DFT results

Task: estimate the DFT-r2SCAN result for B2NAs (Pm).
Answer: lattice constant a 5.778 Å, b-axis length 2.870 Å, lattice parameter c 7.435 Å and conventional unit cell angle β 96.94 degrees

Task: estimate the DFT-PBEsol result for a (010) surface slab of cobalt ditelluride (CoTe<sub>2</sub>) (around 9 Å in thickness).
Answer: lattice constant a 3.862 Å, b-axis length 5.261 Å, nearest-neighbor distance averaged over all atoms 2.471 Å and thickness between the outermost atoms 8.074 Å

Q: What does DFT-PBE give for a nitrogen-for-oxygen substitution (NO) (site 4 of 4) in BST50 (BaSrTi<sub>2</sub>O<sub>6</sub>) (Cm) (16.7% N doping)?
A: The lattice constant a is 5.696 Å, the b-axis length is 5.674 Å, the lattice parameter c is 8.038 Å, the mean nearest-neighbor distance d<sub>NN</sub> of the dopant site is 2.064 Å and the per-atom volume change ΔV/V<sub>0</sub> is 1.243 %.

Q: What does DFT-PBE give for TiNbO4 (I-4m2)?
A: The lattice constant a is 3.925 Å, the lattice parameter c is 9.791 Å, the crystallographic density D<sub>x</sub> is 4.508 g/cm^3, the nearest-neighbor distance averaged over all atoms is 2.006 Å and the minimum interatomic distance is 2.004 Å.

Task: estimate the DFT-PBE result for cadmium telluride (CdTe) (P3m1).
Answer: lattice constant a 4.676 Å and lattice parameter c 7.665 Å

Q: What does r2SCAN+rVV10 give for boron nitride (BN) (P-6m2)?
A: The lattice constant a is 2.502 Å and the lattice parameter c is 6.450 Å.
When BN (P-6m2) is measured, a = 2.504, c = 6.674 Å (α-BN, graphite type).

Task: estimate the DFT-PBE result for an antimony-for-silicon substitution (SbSi) (site 7 of 13) in GeSi<sub>13</sub> (R3m) (2.56% Sb doping).
Answer: lattice constant a 3.896 Å, lattice parameter c 66.68 Å, mean distance between the dopant and its 4 nearest neighbours 2.597 Å and per-atom volume change ΔV/V<sub>0</sub> 1.165 %

Task: estimate the DFT-PBE result for VCr<sub>2</sub>AlO<sub>6</sub> (R3) (remark: not the ground state).
Answer: lattice constant a 4.984 Å, lattice parameter c 13.56 Å, crystallographic density D<sub>x</sub> 4.745 g/cm^3, nearest-neighbor distance averaged over all atoms 1.941 Å and mean interatomic distance between chromium and its 6 nearest neighbouring atoms 2.012 Å

Task: estimate the DFT-PBEsol result for BaSr<sub>2</sub>Ti<sub>3</sub>O<sub>9</sub> (P4/mmm).
Answer: lattice constant a 3.922 Å and lattice parameter c 11.76 Å

Q: What does PBE+D3(BJ) give for SbVC<sub>2</sub> (R3m)?
A: The lattice constant a is 3.274 Å, the lattice parameter c is 20.64 Å, the crystallographic density D<sub>x</sub> is 5.114 g/cm^3, the nearest-neighbor distance averaged over all atoms is 1.999 Å and the mean interlayer spacing ⟨d⟩ is 6.882 Å.

Q: What does DFT-PBEsol give for 2H-silicon carbide (at a (0001) biaxial strain of -0.75%)?
A: The lattice constant a is 3.052 Å and the lattice parameter c is 5.056 Å.
In the lab, unstrained SiC (2H, P63mc) shows a = 3.08 Å (approximate value).

Q: What does DFT-PBE give for HfTa2Nb2C5 (Imm2)?
A: The lattice constant a is 3.193 Å, the b-axis length is 4.500 Å, the lattice parameter c is 15.96 Å, the crystallographic density D<sub>x</sub> is 11.39 g/cm^3, the nearest-neighbor distance averaged over all atoms is 2.242 Å and the mean interatomic distance between tantalum and its 6 nearest neighbouring atoms is 2.247 Å.

Q: What does DFT-PBEsol give for ordered Cd<sub>0.5</sub>Zn<sub>0.5</sub>O (P-4m2)?
A: The lattice constant a is 3.354 Å and the lattice parameter c is 4.894 Å.

Task: estimate the PBE+D3(BJ) result for antimony phosphide (SbP) (P2<sub>1</sub>).
Answer: lattice constant a 3.892 Å, b-axis length 4.188 Å, lattice parameter c 5.932 Å, crystallographic density D<sub>x</sub> 5.548 g/cm^3, nearest-neighbor distance averaged over all atoms 2.573 Å and mean interatomic distance between antimony and its 3 nearest neighbouring atoms 2.599 Å

Task: estimate the DFT-PBE result for a gallium-for-cadmium substitution (GaCd) in Zn<sub>2</sub>CdSb<sub>2</sub>P<sub>4</sub> (P-42m) (on 1 of 4 sublattice sites).
Answer: lattice constant a 6.011 Å, lattice parameter c 6.212 Å, mean distance between the dopant and its 4 nearest neighbours 2.542 Å and per-atom volume change ΔV/V<sub>0</sub> -0.284 %

Q: What does DFT-PBE give for a lead-for-silver substitution (PbAg) in AgCuO (Cmme) (on 1 of 8 sublattice sites)?
A: The lattice constant a is 6.081 Å, the b-axis length is 7.579 Å, the lattice parameter c is 4.312 Å, the mean distance between the dopant and its 2 nearest neighbours is 2.465 Å and the per-atom volume change ΔV/V<sub>0</sub> is 3.400 %.

Q: What does DFT-PBEsol give for Mn2SSe (R-3m)?
A: The lattice constant a is 3.661 Å and the lattice parameter c is 17.71 Å.

Task: estimate the DFT (LDA) result for a (10-10) surface slab of SnCu (around 11 Å in thickness).
Answer: lattice constant a 4.076 Å, b-axis length 4.936 Å, nearest-neighbor distance averaged over all atoms 2.538 Å and thickness between the outermost atoms 8.993 Å

Task: estimate the DFT-PBEsol result for GeSi2N4 (Pm).
Answer: lattice constant a 7.740 Å, b-axis length 2.966 Å and lattice parameter c 7.768 Å

Task: estimate the DFT-PBE result for θ-alumina (C2/m).
Answer: lattice constant a 11.94 Å, b-axis length 2.941 Å and lattice parameter c 5.672 Å
In the lab, it shows a = 11.854, b = 2.904, c = 5.622 Å (neutron powder diffraction, on the paper's own axes).

Q: What does DFT-PBEsol give for Ge substituting for P in Li2GaPTe (P4/mmm) (1 in 5)?
A: The lattice constant a is 3.582 Å, the lattice parameter c is 7.825 Å, the mean distance between the dopant and its 6 nearest neighbours is 2.562 Å and the per-atom volume change ΔV/V<sub>0</sub> is 2.449 %.

Q: What does DFT-PBE give for GeSi3 (C2)?
A: The lattice constant a is 9.520 Å, the b-axis length is 6.744 Å, the lattice parameter c is 6.740 Å and the conventional unit cell angle β is 134.9 degrees.

Task: estimate the DFT-PBE result for Cl substituting for O in RhO2 (P42/mnm) (1 in 16).
Answer: lattice constant a 4.602 Å, lattice parameter c 3.143 Å, mean distance between the dopant and its 3 nearest neighbours 2.210 Å and per-atom volume change ΔV/V<sub>0</sub> 4.339 %

Q: What does DFT (LDA) give for a tellurium-for-arsenic substitution (TeAs) (site 3 of 5) in ordered In<sub>0.4</sub>Al<sub>0.6</sub>As (R3m) (6.67% Te doping)?
A: The lattice constant a is 4.142 Å, the lattice parameter c is 50.33 Å, the mean distance between the dopant and its 4 nearest neighbours is 2.716 Å and the per-atom volume change ΔV/V<sub>0</sub> is 2.124 %.

Task: estimate the DFT-PBEsol result for ZrCuSiAs (P4/nmm).
Answer: lattice constant a 3.641 Å and lattice parameter c 9.501 Å
Experiment gives ZrCuSiAs (P4/nmm) a = 3.674, c = 9.571 Å (ZrCuSiAs type).

Q: What does PBE+D3(BJ) give for a molybdenum-for-niobium substitution (MoNb) in NbWS<sub>3</sub>Se (P3m1) (on 1 of 4 sublattice sites)?
A: The lattice constant a is 3.235 Å, the lattice parameter c is 12.18 Å, the mean distance between the dopant and its 6 nearest neighbours is 2.472 Å and the per-atom volume change ΔV/V<sub>0</sub> is -1.117 %.

Task: estimate the DFT-r2SCAN result for D023 zirconium trialuminide (I4/mmm).
Answer: lattice constant a 3.998 Å and lattice parameter c 17.22 Å
As measured, it has a = 3.998, c = 17.28 Å (diffraction).

Q: What does DFT-PBEsol give for Ti3Ta3Al2C4 (P-3m1)?
A: The lattice constant a is 3.077 Å and the lattice parameter c is 18.61 Å.

Q: What does DFT-PBE give for Bi substituting for Zr in HfZrCN (R3m) (14.3% Bi)?
A: The lattice constant a is 3.297 Å, the lattice parameter c is 16.19 Å, the mean distance between the dopant and its 6 nearest neighbours is 2.466 Å and the per-atom volume change ΔV/V<sub>0</sub> is 2.547 %.

Q: What does DFT-PBEsol give for PtNiGeSi (Pmn2<sub>1</sub>)?
A: The lattice constant a is 3.550 Å, the b-axis length is 5.426 Å, the lattice parameter c is 5.859 Å, the crystallographic density D<sub>x</sub> is 10.43 g/cm^3, the nearest-neighbor distance averaged over all atoms is 2.365 Å and the minimum interatomic distance is 2.328 Å.

Q: What does DFT-PBE give for WC-type niobium nitride?
A: The lattice constant a is 2.961 Å and the lattice parameter c is 2.884 Å.
When it is measured, a = 2.95 Å (WC type, Nb-rich limit of homogeneity range).

Task: estimate the DFT-PBEsol result for a phosphorus-for-sulfur substitution (PS) (6-fold site) in silver aluminum sulfide (AgAlS<sub>2</sub>) (P3m1) (5.56% P doping).
Answer: lattice constant a 3.498 Å, lattice parameter c 6.787 Å, mean distance between the dopant and its 6 nearest neighbours 2.472 Å and per-atom volume change ΔV/V<sub>0</sub> 0.405 %